1. cubic HoOH in F-43m, (110) facet, t_film = 9.2 Å: HSE06 calculated bandgap energy 4.20 eV
2. tetragonal Zr₂Si₂TeSe in P4mm, Ge at the Si position, site fraction 1/8: HSE06 substitution energy 0.09 eV
3. rhombohedral CuMg₂Ca₂ in R-3m, (11-20) facet, t_film = 7.8 Å: HISS DOS near EF (about ±0.2 eV) 0.676 states/eV per atom
4. orthorhombic mercury(II) oxide, Bi at the Hg position, site fraction 1/16: r2SCAN+D3(BJ) calculated largest spacing between adjacent energy levels near the Fermi level 0.675 eV, calculated HOMO-LUMO gap 0.000 eV [observed: undoped HgO (Pnma): band gap 1.9 eV (powder)]
5. Cu5Si in P-62m: PET-OMAD-S (machine-learned potential) lowest zone-centre optic mode frequency (negative when imaginary) 115.8 cm-1
6. monoclinic MnTiO₄ in P2/c: r2SCAN+rVV10 (remark: not the ground state) ΔHf -2.71 eV atom⁻¹
7. tetragonal Au₅KCs₄ in P4/mmm, (110) facet, t_film = 5.9 Å: PBEsol E_vac − E_CBM 2.10 eV
8. trigonal Al₉CuAg₂ in P-3, neutral Ag self-interstitial, supercell size: 36 atoms, reference: pure elements: PBEsol defect formation enthalpy ΔHf 0.69 eV
9. tetragonal Ga₃Cu₂Mn in P4/mmm: HSE06 calculated bandgap energy 0.00 eV
10. cubic GdMg₃ in Fm-3m, Y at the Gd position, site fraction 1/8: MS0 (remark: not the ground state; doubtful) DOS near EF (about ±0.4 eV) 0.438 states/eV per atom, near-EF spin polarization 4.02 %, total spin moment ms of the cell 37.18 μ_B, maximum local spin moment 7.219 μ_B
11. tetragonal Zn₃HfMg₂ in P4/mmm, (110) facet, t_film = 8.9 Å: r2SCAN electron work function 3.88 eV
12. monoclinic IrCaO₄ in P2₁/c, (010) facet, t_film = 10.3 Å: r2SCAN+D3(BJ)-ATM ionisation energy 5.03 eV
13. tetragonal SnCd₄Se₅ in I4/mmm, (100) facet, t_film = 4.0 Å: r2SCAN+rVV10 E_vac − E_CBM 3.91 eV
14. tetragonal Co₂RuTa in I4/mmm, (100) facet, t_film = 5.5 Å: r2SCAN surface energy 3.24 J/m²
15. MoNb₈, (110)-cut slab, approx. thickness 14 Å, Ta instead of the outermost Nb: r2SCAN DOS near EF (about ±0.2 eV) 1.283 states/eV per atom
16. tetragonal Al₂Ru₃Ta in P4/mmm, (110) facet, t_film = 4.3 Å: PET-MAD-S 1.6 (machine-learned potential) surface energy 2.63 J/m²
17. orthorhombic KCNSe in Pbcm, (010) facet, t_film = 13.4 Å: HSE06@PBE ionisation energy 6.21 eV
18. CuPd₂Fe, (100)-cut slab, thickness ≈ 8 Å, indexed as {110} in the underlying tetragonal cell, Ag substituted for the outermost Cu: HSE06 electron work function 4.49 eV
19. rhombohedral AlCdSbTe in R3m, Ag at the Cd position, site fraction 1/7: HSE06 calculated largest spacing between adjacent energy levels near the Fermi level 1.607 eV, calculated HOMO-LUMO gap 0.000 eV
20. orthorhombic SnLa₂O₅ in Pbam, (010) facet, t_film = 9.7 Å: HISS (remark: doubtful: it includes the strain energy of another functional's geometry) surface energy 1.40 J/m²
21. tetragonal Sn₃CuBa in I4mm, (100) facet, t_film = 7.3 Å: PBEsol surface energy 0.60 J/m²
22. monoclinic HgCd₄S₄Te in Cm, (010) facet, t_film = 6.3 Å: PBEsol ionisation energy 5.60 eV
23. IrPt2S6 in C2/m: rVV10 lowest zone-centre optic mode frequency (negative when imaginary) 61.56 cm-1
24. Mg2Cd2ZnS5 in Cm, (010) surface, 6.0 Å film: SevenNet-l3i5 (machine-learned potential) surface energy 0.49 J/m²
25. tetragonal Zn₂SSe in I-42d: MACE-MPA-0 (machine-learned potential) C44 41.42 GPa, Voigt-Reuss-Hill Poisson ratio ν_VRH 0.302, isotropic aggregate VP 4.704 km s⁻¹, transverse wave speed cT in a polycrystalline solid 2.507 km s⁻¹, θD from elastic constants 297.9 K
26. tetragonal ZnTa₈ in I4/mmm, neutral missing Ta atom (next to 12 Ta and 2 Zn), Zn-rich limit, 27-atom supercell: MACE-MPA-0 (machine-learned potential) defect formation enthalpy ΔHf 2.61 eV
27. orthorhombic Cu₂Au₃Pd₃ in Immm, (100) facet, t_film = 5.9 Å: rev-vdW-DF2 (remark: doubtful: it includes the strain energy of another functional's geometry) surface energy 1.72 J/m²
28. tetragonal SnCuTi₂ in P4/mmm, neutral Ti-on-Sn antisite, supercell size: 32 atoms, reference: pure elements: HSE06 (remark: doubtful: it includes the strain energy of another functional's geometry) defect formation enthalpy ΔHf 1.97 eV
29. CaLaZnIn in F-43m, Cd substituting for In, 1 in 8: r2SCAN DOS near EF (about ±0.4 eV) 0.537 states/eV per atom
30. monoclinic ZrSSe in P2/m, two-dimensional structure, N = 2 layers: r2SCAN+rVV10 calculated bandgap energy 0.84 eV [observed: bulk ZrSSe (alloy, P-3m1): band gap 1.32 eV (optical absorption)]
31. orthorhombic Mo₈TaTi₃ in Immm: r2SCAN a 4.451 angstrom, b-axis length 8.895 angstrom, cell parameter along the c axis 9.610 angstrom
32. rhombohedral InTlZn₃Se₆ in R3: PBEsol transverse wave speed cT in a polycrystalline solid 1.863 km s⁻¹, θD from elastic constants 211.2 K